Calculated properties

PbGe3Se4 (space group Cm) was studied in DFT-r2SCAN, where its computed E_gap equals 0.4 eV.

Within GLLB-SC, Na3SbS3 (space group R3c) is found to have a computed E_gap of 4.2 eV.

Cu2TaYSi4 (space group P4mm) was studied in optB88-vdW, where its computed E_gap equals 0.0 eV.

Within DFT-r2SCAN, Ge2Bi2S5 (space group Cm) is found to have a computed E_gap of 0.7 eV.

NiCuBaSb2 (space group I-4m2) (same cell size and shape as BaCuNiAs2) was studied in DFT-PBEsol, where its computed E_gap equals 0.0 eV.

Within PBE0@PBE, CdS (space group P63mc) (at 1.5 GPa) is found to have a computed E_gap of 2.7 eV. In experiments on CdS (phase not stated) at ambient pressure, the band gap is 2.4 eV (bulk macrocrystals).

Within HSE06@PBE, SnSi5C6 (space group P3m1) (at 4.5 GPa) is found to have a computed E_gap of 1.5 eV.

Within DFT-PBE, MoW2O9 (space group Cmmm) is found to have a computed E_gap of 0.3 eV.

Within PBE0@PBE, villiaumite (NaF) (under uniaxial strain of +1% in the [110] direction) is found to have a computed E_gap of 9.0 eV. When unstrained NaF (Fm-3m) is measured, the band gap is 11.5 eV (approximate value).

gamma-InSe was studied in PBE+D3(BJ), where its computed E_gap equals 0.3 eV. Experiment gives it a band gap of 1.32 eV (rhombohedral, indirect).

In4AgNi (space group I422) ((001)-plane biaxial strain: -0.5%) was studied in DFT-PBE, where its computed E_gap equals 0.0 eV.

Within MS2, NbTaP2 (space group Pmm2) is found to have a computed E_gap of 0.0 eV.

MnHgTe2 (space group P-4m2) was studied in DFT (LDA), where its computed E_gap equals 0.5 eV.

Ta2O5 (space group I4/mmm) (at a pressure of 5 GPa) was studied in r2SCAN+rVV10, where its computed E_gap equals 2.2 eV. As measured, Ta2O5 (phase not stated) at ambient pressure has a band gap of 3.9 eV.

Zn3TeO6 (space group R3) (-3.6% biaxial strain in the (0001) plane) was studied in HSE06@PBE, where its computed E_gap equals 3.2 eV.

A nanosheet of MoWTe4 was studied in r2SCAN+SOC, where its computed E_gap equals 1.1 eV.

Within r2SCAN+rVV10, AlGaIn2O6 (space group P-6m2) (under uniaxial strain of +3% in the [11-20] direction) is found to have a computed E_gap of 2.6 eV.

ZnMg3O4 (space group R-3m) was studied in DFT-PBEsol, where its computed E_gap equals 3.3 eV.

SnVS4 (space group P2/m) (under uniaxial strain of +0.8% in the [001] direction) was studied in PBE+D3(BJ), where its computed E_gap equals 0.0 eV.

Ta2LiKO6 (space group R3) was studied in HSE06@PBE, where its computed E_gap equals 4.5 eV.

rutile GeO2 (-3% biaxial (001) strain at constant perpendicular cell length) was studied in GW (G0W0 from PBE), where its computed E_gap equals 4.0 eV. In the lab, unstrained GeO2 (rutile, P42/mnm) shows a band gap of 4.68 eV.

In6Se7 (space group P21/m) (+2.4% biaxial (001) strain at constant perpendicular cell length) was studied in r2SCANh, where its computed E_gap equals 0.9 eV. As measured, unstrained In6Se7 (P21/m) has a band gap of 0.73 eV (300 K, microtransmittance).

Within PBE0@PBE, thortveitite-type In2Ge2O7 (space group C2/m) (at 5 GPa) is found to have a computed E_gap of 4.5 eV. In experiments on In2Ge2O7 (C2/m) at ambient pressure, the band gap is 4.43 eV.

SnHf3O8 (space group Amm2) was studied in HSE06@PBE, where its computed E_gap equals 4.7 eV.